When Na2RhO2F (P-3m1) is calculated with LDA, the calculated smallest direct gap is 1.500 eV.

When monoclinic Li2Ga2S3Se (C2, No. 5) (+2.25% shear strain between [001] and [010]) is calculated with DD-r²SCANH, the calculated smallest direct gap is 4.655 eV.

We ran revTPSS on orthorhombic GaO (Immm, No. 71) and found that its calculated smallest direct gap is 1.886 eV.

When BaBiO2I (I4mm) (+6.75% shear strain between [100] and [001]) is calculated with M08-HX, the calculated smallest direct gap is 5.894 eV.

We ran LDA on monoclinic InScGaY2N5 (Cm, No. 8) and found that its calculated smallest direct gap is 2.005 eV.

We ran PBE0-1/3+SOC on orthorhombic Al3PSb2 (Imm2, No. 44) and found that its calculated smallest direct gap is 2.629 eV.

When tetragonal LiHg2BSe4 (I-4, No. 82) (+3% biaxial strain in the (001) plane) is calculated with optB88-vdW, the calculated smallest direct gap is 0.413 eV.

We ran PBE0 on YSbO3 (R3m) and found that its calculated smallest direct gap is 5.625 eV.

Experiment gives unstrained CeO2 (cubic fluorite, Fm-3m) a smallest direct gap of 3.27 eV (powder, UV-vis absorption). When ceria (CeO2) (+3% shear strain between [001] and [110]) is calculated with PBEsol+D4, the calculated smallest direct gap is 2.107 eV.

Experimentally, MgTe (F-43m) has a band gap of 3.6 eV. We ran HSE06 on zinc-blende MgTe and found that its calculated smallest direct gap is 3.262 eV.

We ran r²SCAN+D4 on tetragonal KLi2AsS4 (I-42m, No. 121) and found that its calculated smallest direct gap is 2.187 eV.

As measured, unstrained ZnSnO3 (R-3) has an optical gap of 3.7 eV (at an unstated temperature, by optical absorption). When ilmenite-type ZnSnO3 (R-3, No. 148) (+3.6% uniaxial strain along [0001], other dimensions held) is calculated with optB88-vdW, the calculated smallest direct gap is 1.315 eV.

When Ba3Ca2Bi2O2 (P-4m2) (on the lattice of Sr3Ca2Bi2O2) is calculated with HSE12s, the calculated smallest direct gap is 0.755 eV.

We ran r²SCAN+D3(BJ) on triclinic Au2AsPSe8 (P1, No. 1) and found that its calculated smallest direct gap is 1.284 eV.

When tetragonal B5N2P2As (I-4m2, No. 119) (at 5 GPa) is calculated with HSE06, the calculated smallest direct gap is 1.049 eV.

When hexagonal YSH (P63/mmc, No. 194) (-1% biaxial strain in the (11-20) plane) is calculated with HSE06, the calculated smallest direct gap is 2.791 eV, the energy relative to the unstrained cell is 2.072 meV/atom and the mean in-plane stress, positive in tension is -2.249 GPa.